Simulation summary

At the SevenNet-0 (machine-learned potential) level, Ge2Bi2Se2Te3 [Cm] shows a V/N of 31.4 Å³ per atom.
At the GGA-PBEsol level, HfWO5 (hafnium tungsten oxide) [#26] shows a V/N of 17.1 Å³ per atom.
At the GGA-PBE level, Nb3VC2N2 [P-6m2] shows a V/N of 12.3 Å³ per atom.
According to PET-OMAD-S (machine-learned potential), Mg3PSb [#67] has a V/N of 24.4 Å³ per atom.
According to GGA-PBE, TiTaSi2 (titanium tantalum silicide) [#166] has a V/N of 16.8 Å³ per atom.
At the PET-OMAD-S (machine-learned potential) level, InGaAlAs3 (indium gallium aluminum arsenide) [#156] shows a V/N of 24.6 Å³ per atom.
According to MACE-MPA-0 (machine-learned potential), intermetallic PdNiBi2 [#164] has a V/N of 21.4 Å³ per atom.
At the GGA-PBE level, SiGe [#186] shows a V/N of 21.9 Å³ per atom.
According to PBE+D3(BJ), NbSnSe4 [P2/m] has a V/N of 23.8 Å³ per atom.
At the PET-OMat-S (machine-learned potential) level, SnGe2Te3 [#8] shows a V/N of 30.4 Å³ per atom.
According to LDA, CoNiSi4 [R-3m] has a V/N of 12.3 Å³ per atom.
According to PET-OMat-S (machine-learned potential), β-nickel monoaluminide has a V/N of 12.0 Å³ per atom. Experiment gives NiAl (Pm-3m) a volume of 11.96 Å³/atom (diffraction).
At the GGA-PBEsol level, epsilon-Ag3Sn shows a V/N of 18.2 Å³ per atom. In the lab, Ag3Sn (Pmmn) shows a volume of 18.49 Å³/atom (diffraction).
At the PET-OMat-S (machine-learned potential) level, Cd3ZnS4 (cadmium zinc sulfide) [#8] shows a V/N of 24.6 Å³ per atom.
According to PET-MAD-S 1.6 (machine-learned potential), MgZn3O4 (magnesium zinc oxide) [#8] has a V/N of 11.8 Å³ per atom.
According to GGA-PBEsol, HfTiN (hafnium titanium nitride) [#65] has a V/N of 13.5 Å³ per atom.